First-principles data

## α-gallium(III) nitride
SCAN results
theoretical lowest direct bandgap: 2.430 eV
expt.: band gap = 3.36 eV (bulk)

## rock-salt lanthanum monosulfide, under 2 GPa
PBE results
volume per atom: 25 Å3/atom
expt.: LaS (Fm-3m) at ambient pressure: volume = 25.08 Å³/atom (diffraction)

## beta-MgPd3 (Pm-3m)
r2SCAN results
DOS near E_F (about ±0.2 eV): 0.927 states/eV per atom

## C15 Mo2Zr (#227), under 10 GPa
LDA results
DOS near E_F (about ±0.2 eV): 0.525 states/eV per atom

## B2 YRh (Pm-3m)
LDA (VWN) results
remark: doubtful
direction-averaged Drude plasma frequency: 4.216 eV

## trigonal CuPd2Sb (#156)
PBEsol results
frequency of the lowest Γ-point optical mode (negative values denote imaginary frequencies): 67.62 cm^-1

## B2 AuY (Pm-3m)
r2SCAN results
volume per atom: 23 Å3/atom
expt.: volume = 22.54 Å³/atom (diffraction)

## tetragonal InCuAg2 (#119)
PBEsol results
theoretical band gap: 0.0 eV

## CsCl-type ruthenium aluminide, -0.8% uniaxial strain parallel to [110]
PBEsol results
theoretical band gap: 0.0 eV
expt.: unstrained RuAl (Pm-3m): band gap = 0 eV (metallic, no gap)

## wurtzite mercuric sulfide
PBEsol results
remark: doubtful
volume per atom: 26 Å3/atom
expt.: HgS (F-43m): volume = 25.05 Å³/atom (diffraction)

## tetragonal PbCaS2 (#123)
PBEsol results
K_0: 61 GPa

## zinc-blende boron phosphide (#216)
r2SCAN results
harmonic mean of the directional hole effective masses: 0.267 m₀

## RuNiAl2 (P4/mmm)
PET-OMat-S (machine-learned potential) results
K_0: 170 GPa

## SiSn (P-6m2)
PET-OMAD-S (machine-learned potential) results
VRH shear modulus G: 29.71 GPa
Young's modulus (Voigt–Reuss–Hill average): 75.97 GPa
c11: 98.03 GPa
c12: 43.09 GPa
c13: 28.14 GPa
c33: 119.2 GPa

## rhombohedral In2SeS (#160)
rev-vdW-DF2 results
formation enthalpy: -0.5 eV atom⁻¹

## tetragonal InBN2 (#115)
PBEsol results
lattice constant a: 2.916 Å
lattice parameter c: 4.644 Å
ρ: 6.459 g/cm³
⟨d_NN⟩: 1.774 Å
shortest B–X distance (X in the first shell): 1.664 Å
longest B bond length in the first coordination shell: 1.664 Å

## B32 ZnLi
optB86b-vdW results
DOS near E_F (about ±0.2 eV): 0.312 states/eV per atom
mean Fermi velocity ⟨v_F⟩: 9.967 10⁵ m/s
VRH shear modulus G: 26.95 GPa
Young's modulus (Voigt–Reuss–Hill average): 67.18 GPa
c11: 59.19 GPa
c12: 36.60 GPa

## trigonal ZnMgSe2 (#156), under biaxial strain of +2% in the (0001) plane
PBEsol+D3 results
CBM effective mass: 0.13 m₀

## CdCl2-type cadmium(II) bromide (#166), +3% uniaxial strain parallel to [11-20]
HSE06@PBE results
theoretical band gap: 3.7 eV
expt.: unstrained CdBr2 (R-3m): band gap = 4.5 eV

## tetragonal AlCu2Co (#123)
PBE results
volume per atom: 12 Å3/atom

## tetragonal AlCuTi (#107)
EAM (force field) results
remark: doubtful: it relaxed to a cell whose proportions differ from the given one's by over 8%
frequency of the lowest Γ-point optical mode (negative values denote imaginary frequencies): 160.3 cm^-1

## bcc rubidium, under 6 GPa
AM05 results
DOS near E_F (about ±0.2 eV): 0.937 states/eV per atom
mean Fermi velocity ⟨v_F⟩: 5.451 10⁵ m/s

## zinc-blende SiGe
GW (G0W0@PBE) results
theoretical band gap: 1.0 eV
expt.: Si0.5Ge0.5 (alloy, amorphous): optical gap = 1.43 eV (film, hydrogenated a-Si,Ge:H, about 50 at.% Ge, magnetron sputtered, Tauc plot)

## SrCaO2 (P4/mmm)
LDA results
remark: doubtful: it includes the strain energy of another functional's geometry
formation energy referenced to the Fm-3m phases of SrO and CaO: 55.08 meV per atom

## tetragonal Ni2LaSi2 (#139)
rSCAN results
DOS near E_F (about ±0.2 eV): 0.736 states/eV per atom

## tetragonal osmium dioxide (#136), +3% (001) biaxial strain, out-of-plane dimension fixed
PBEsol results
ρλ along the c-axis: 12.69 10⁻¹⁶ Ω m²
ΔE vs. the undeformed cell: 34.73 meV per atom
average in-plane stress (tensile positive): 16.16 GPa

## tetragonal titanium dihydride
PET-OMAD-S (machine-learned potential) results
volume per atom: 7 Å3/atom
expt.: volume = 7.25 Å³/atom (diffraction)

## cubic Al4Sb3P (#215)
PBEsol results
K_0: 60 GPa

## 3C-silicon carbide, -1% uniaxial strain parallel to [110]
revPBE+D3(BJ) results
CBM effective mass: 0.29 m₀
expt.: unstrained SiC (zincblende, F-43m): electron mass = 0.31 m_e

## rhombohedral WSiC2 (#160)
r2SCAN results
DOS near E_F (about ±0.2 eV): 0.371 states/eV per atom
mean Fermi velocity ⟨v_F⟩: 3.502 10⁵ m/s
direction-averaged Drude plasma frequency: 3.529 eV
free-carrier plasma energy in the ab plane: 3.884 eV
unscreened plasma frequency along c: 2.683 eV
mean ρ_0 × λ over crystal directions: 16.13 10⁻¹⁶ Ω m²

## tetragonal HfSiC2 (#115)
PBEsol results
frequency of the lowest Γ-point optical mode (negative values denote imaginary frequencies): 210.3 cm^-1

## half-Heusler PdLuSb
LAK results
theoretical band gap: 0.4 eV